ThGeO4 in I41/amd; revTPSS; mean atomic volume 14.5 Å³/atom; vs experiment: volume = 14.24 Å³/atom (diffraction)
CoRu in Cmcm, (001) surface plane, 7.8 Å thick film; MACE-MPA-0 (machine-learned potential); surface formation energy 2.53 J m-2
TaAsP in C2/m, (100) surface, 8.0 Å film; GGA-PBEsol; average nearest-neighbor distance 2.508 Å; height difference between the highest and lowest nuclei in the film 7.001 Å; minimum nearest-neighbour distance 2.357 Å
RuCo4 in C2/m; GGA-PBEsol; theoretical band-gap energy 0.00 eV
Ni4GeSi in Pmn21, (010) surface, 10.0 Å film; GGA-PBEsol; workfunction 4.67 eV
ordered Hf0.5Ti1.5CN in Pm, Nb dopant on a Ti site (site 3 of 3), 1 in every 12 substituted; r²SCAN; DOS within ~0.4 eV of EF 0.308 states/eV per atom
ordered MgSn0.5Si0.5N2 in I-4, (100) surface plane, 4.7 Å thick film; GGA-PBE; ionization potential (IP) 4.38 eV
ordered In0.5Ga0.5As0.5Sb0.5 in R3m, (11-20) surface plane, 8.8 Å thick film; LAK (remark: doubtful: it includes the strain energy of another functional's geometry); surface formation energy 0.54 J m-2
tetragonal WSi2 in I4/mmm, (001) surface, 7.8 Å film; GGA-PBE; DOS within ~0.2 eV of EF 0.599 states/eV per atom
WTiS2Te2 in P-6m2, neutral Te-on-Ti antisite, 24-atom cell; PBE+D3(BJ); DOS within ~0.4 eV of EF 0.479 states/eV per atom
MoSeTe in P-6m2, neutral Te vacancy, 24-atom cell, μi = μi(pure element); PET-OMat-S (machine-learned potential) (remark: doubtful: it includes the strain energy of another functional's geometry); defect formation enthalpy ΔHf 2.29 eV
ordered Sn0.2Si0.8C in R3m, neutral antisite C on the Si sublattice (site 3 of 4), 40-atom cell, μi = μi(pure element); PET-OMat-S (machine-learned potential); defect formation enthalpy ΔHf 4.28 eV
ordered Ge0.5Si0.5O2 in P-421m, (100) surface plane, 4.4 Å thick film; GGA-PBE; EA 4.13 eV
Na2Te in Fm-3m, (111) surface, 8.4 Å film; LDA; ionization potential (IP) 4.16 eV
Y3InN4 in I4/mmm, Pb dopant on an In site, 1 in every 4 substituted; r²SCAN; cell parameter a 4.861 Å; cell parameter along the c axis 9.775 Å; average of the 6 shortest interatomic distances from the doping site 2.526 Å; ΔV_atom/V_atom 1.460 %
fluorite SrF2 in Fm-3m, (110) surface plane, 10.0 Å thick film; GGA-PBEsol; EA 0.81 eV
Hg2GeSe4 in C2; r²SCAN; mean atomic volume 27.3 Å³/atom; vs experiment: Hg2GeSe4 (I-4): volume = 25.87 Å³/atom (150 K, diffraction)
ordered AlAs0.25P0.75 in Cm; GGA-PBEsol; mean separation ⟨d⟩ between arsenic and its 4 closest neighbors 2.432 Å; mean separation ⟨d⟩ between phosphorus and its 4 closest neighbors 2.378 Å
InB3P2Sb2 in R3m, Mg substituting for In, 1 in 4; r²SCAN (remark: doubtful); substitution energy -0.85 eV
SiSn in Imm2, (100) surface, 8.4 Å film, hydrogen-capped; revPBE+D3(BJ); ionization potential (IP) 4.40 eV
Hf3ZrO8 in P-42m, Y substituting for Zr, 1 in 4; r2SCAN+rVV10; total magnetic moment per cell 0.983 Bohr magnetons; largest local magnetic moment (spin contribution) 0.044 Bohr magnetons
ScTaC2 in R-3m, neutral C interstitial, cell size N_atoms = 28; GGA-PBE; DOS within ~0.4 eV of EF 0.199 states/eV per atom
CaMn2Sb2 in P-3m1, Bi dopant on a Sb site, 1 in every 12 substituted; GGA-PBE; total magnetic moment per cell 0.056 Bohr magnetons; largest local magnetic moment (spin contribution) 3.876 Bohr magnetons
ordered Ge0.5SiSn0.5C in I-4m2; r²SCAN; cell parameter a 3.494 Å; cell parameter along the c axis 15.18 Å; D_calc 4.866 g/cm³; average nearest-neighbor distance 2.084 Å; minimum nearest-neighbour distance 2.004 Å
TiSiC2 in R3m; GGA-PBE; cell parameter a 3.196 Å; cell parameter along the c axis 16.12 Å; D_calc 3.492 g/cm³; average nearest-neighbor distance 1.942 Å; minimum nearest-neighbour distance 1.913 Å
ZrTiGe2Si2 in C2, (100) surface, 4.4 Å film; r²SCAN; surface formation energy 1.26 J m-2
ordered In0.75Ga0.25S, atomically thin sheet; RPBE (remark: doubtful); EA 4.30 eV
Mo2S3Se in P3m1, P substituting for Se, 1 in 4; PBE+D3(BJ); cell parameter a 3.183 Å; cell parameter along the c axis 12.01 Å; average of the 3 shortest interatomic distances from the doping site 2.410 Å; ΔV_atom/V_atom -1.575 %
NaMgBO3 in C2/c, Ge substituting for B, 16.7% Ge; PBE+D3(BJ); total magnetic moment per cell 1 Bohr magnetons; largest local magnetic moment (spin contribution) 0.634 Bohr magnetons
ZrO2 in Pca21; SevenNet-l3i5+D3(BJ) (machine-learned potential); mean atomic volume 11.6 Å³/atom; vs experiment: volume = 11.28 Å³/atom (diffraction)
C40 CrSi2 in P6222, (0001) surface plane, 10.5 Å thick film; SevenNet-0 (machine-learned potential); surface formation energy 1.52 J m-2
Pd5InAs in P4/mmm, neutral antisite Pd on the As sublattice, 28-atom cell, μi = μi(pure element); GGA-PBE (remark: doubtful: it includes the strain energy of another functional's geometry); defect formation enthalpy ΔHf 3.28 eV